DFT results

Within r²SCAN, the (110) surface of VCr in Imma (3.5 Å film) (remark: doubtful) is found to have an avg. NN distance rNN of 2.215 Å, a slab thickness d between the centres of the outermost atoms of 2.112 Å and a minimum distance between any two atoms of 2.104 Å.
PtRh9Ir2 in P4/mmm was studied in HSE, where its electronic density of states near the Fermi level (within about 0.4 eV) equals 0.915 states/eV per atom.
Within MACE-MPA-0 (machine-learned potential), BiSb3O2S4 in Cm is found to have an E_f of -0.63 eV per atom.
A thin film exposing the (11-20) face of AuLaGe (slab thickness of about 9 Å, indexed in the ordered cell, Au atoms nearest the surface replaced with Ag) was studied in HSE, where its vacuum work function equals 3.44 eV.
Within HSE, In3Gd2Yb in P-3m1 is found to have a magnetic moment of 2.45 μB per atom.
Within DFT-LDA, a thin film exposing the (101) face of CoCaSb2 (slab thickness of about 8 Å, indexed in the ordered cell, Sb atoms nearest the surface replaced with Sn) is found to have an electronic density of states near the Fermi level (within about 0.2 eV) of 0.634 states/eV per atom.
Within r²SCAN, SnSr4P in P4/mmm is found to have an electronic density of states near the Fermi level (within about 0.4 eV) of 0.376 states/eV per atom.
Within r²SCAN, zinc on the germanium site (site 3 of 3) in AgPt3La2Ge4 in C222 (1/12 substitution) is found to have a substitutional energy of 0.63 eV.
VK2Br6 in Fm-3m was studied in PBEsol+DMFT, where its largest paramagnetic-state d-shell local moment at long times equals 1.125 μ_B and its largest equal-time local magnetic moment of any d shell equals 1.756 μ_B.
Within HSE, the (010) NiScLaS3 surface in P21/m (d_slab = 7.5 Å) is found to have a calculated minimum direct band gap of 1.016 eV.
Within PBEsol+SOC, the (010) NiPuC2 surface in Amm2 (d_slab = 9.0 Å) is found to have an electronic density of states near the Fermi level (within about 0.2 eV) of 1.663 states/eV per atom, a max. atomic spin moment ms of 4.708 μ_B and a magnitude of the largest atomic orbital magnetic moment of 2.580 μ_B.
Sc4Cu3Ag3 in Amm2 was studied in r²SCAN, where its electronic density of states near the Fermi level (within about 0.4 eV) equals 0.605 states/eV per atom, its Hill shear modulus equals 35.72 GPa, its Young's modulus (Voigt–Reuss–Hill average) equals 95.57 GPa, its E_mix (ref. Sc2Ag3 and Sc2Cu3, both I4/mmm) equals 29.61 meV per atom, its Poisson's ratio (Voigt–Reuss–Hill average) equals 0.338 and its longitudinal sound velocity vl (polycrystalline) equals 4.705 km/s.
Within r²SCAN, a neutral Sb-on-Al antisite (site 2 of 3) in GaAl5Sb6 in R3 (48-atom cell, from the pure elements) is found to have a defect formation enthalpy ΔHf of 1.97 eV.
Within r²SCAN, the (100) surface of Cs2PdTe2 in Immm (8.1 Å film) is found to have an IP of 2.65 eV.
The (100) surface of Cd2SeTe in P4/nmm (8.3 Å film) was studied in r²SCAN, where its IP equals 5.07 eV.
Ge substituting for Bi (11-fold site) in a sheet of CuBi (1 in 16) was studied in optB88-vdW (remark: doubtful), where its vacuum work function equals 3.94 eV.
the (11-20) Y4N3 surface in R-3m (d_slab = 5.2 Å) was studied in MACE-MPA-0 (machine-learned potential), where its surface formation energy equals 1.55 J m⁻².
Au2RhY in I-4m2 was studied in GGA-PBEsol, where its electronic density of states near the Fermi level (within about 0.2 eV) equals 0.391 states/eV per atom, its avg. Fermi velocity vF equals 5.093 10⁵ m/s, its Hill shear modulus equals 55.33 GPa, its Young's modulus (Voigt–Reuss–Hill average) equals 147.6 GPa, its single-crystal elastic constant C11 equals 194.2 GPa and its single-crystal elastic constant C12 equals 123.9 GPa.
Within r²SCAN, a thin film exposing the (10-10) face of Zr2HfC3 (slab thickness ca. 11 Å, Miller indices {211} in the underlying cubic lattice, Si substitution at the outermost C positions) is found to have a vacuum work function of 4.17 eV.
the (10-10) Ta2Zr surface in P63/mmc (d_slab = 14.4 Å) was studied in r2SCAN+D3(BJ), where its vacuum work function equals 3.85 eV.
the (100) CuNiRhTa surface in I-4m2 (d_slab = 3.8 Å) was studied in WC, where its electronic density of states near the Fermi level (within about 0.2 eV) equals 0.940 states/eV per atom.
Within HISS+SOC, Mo3WSe4S4 in Cm is found to have a calculated E_gap of 1.45 eV.
Pb substituting for P (site 6 of 8) in BaP10 in Cmc21 (1 in 60) was studied in r²SCAN, where its unit-cell parameter a equals 6.526 Å, its b-axis lattice constant equals 12.93 Å, its c-axis length equals 12.10 Å, its average distance from the dopant site to its 3 nearest neighbors equals 2.692 Å and its volume change per atom equals 1.037 %.
the (101) PdTa surface in P4/mmm (d_slab = 11.5 Å) was studied in mBEEF, where its vacuum work function equals 4.74 eV.
Within optB88-vdW, the (010) ordered ScPtGa1.5Al0.5 surface in Cm (d_slab = 10.5 Å) is found to have a calculated E_gap of 0.00 eV.
Within r²SCAN, the (11-20) Zr2MgN surface in R3m (d_slab = 6.5 Å) is found to have a surface formation energy of 1.67 J m⁻².
Within PET-OMat-S (machine-learned potential), CdO in P63/mmc is found to have a volume of 16.1 Å3/atom. In experiments on CdO (Fm-3m), the volume is 12.94 Å³/atom (diffraction).
Within PBEsol+SOC, the (10-10) surface of Mn5Co in P-62m (3.7 Å film) (remark: doubtful) is found to have a vacuum work function of 4.11 eV.
Gallium on the iron site in Fe2SrOS2 in Pmmn (Ga doping level: 25%) was studied in HSE (remark: not the ground state), where its net μ_spin per cell equals 11 μ_B and its max. atomic spin moment ms equals 3.601 μ_B.
Within r²SCAN, Ag5Pt5Sr2 in Pmmm is found to have an electronic density of states near the Fermi level (within about 0.4 eV) of 0.344 states/eV per atom.
LaIr3Rh2 in Cmmm was studied in r²SCAN, where its electronic density of states near the Fermi level (within about 0.4 eV) equals 1.136 states/eV per atom.
InZn4Y in Cmmm was studied in GGA-PBEsol, where its electronic density of states near the Fermi level (within about 0.4 eV) equals 0.375 states/eV per atom.